DFT results

- calcite-type lutetium orthoborate: PBEsol ΔSCF, scaled to measurement estimated energy of Ce³⁺'s lowest 4f-5d absorption 3.74 eV
- LaLuO3 (R3c): PBEsol ΔSCF, scaled to measurement estimated energy of Ce³⁺'s lowest 4f-5d absorption 3.72 eV